Computed values

formula & space group & expt. & theory & result \\
\hline
CaLi$_2$Ge$_2$ & R$\bar{3}$m & - & r2SCAN+rVV10 & density 3.32 g/cm^3; energy above the lowest-energy combination of other phases 20 meV/atom; atomisation energy per atom 3.25 eV/atom; DOS at the Fermi level 0.19 per eV per atom \\
SmOBr & R-3m & SmOBr (P4/nmm): volume 20.50 Å³/atom (diffraction) & r2SCAN+rVV10 & cell volume per atom 22 Å^3/atom \\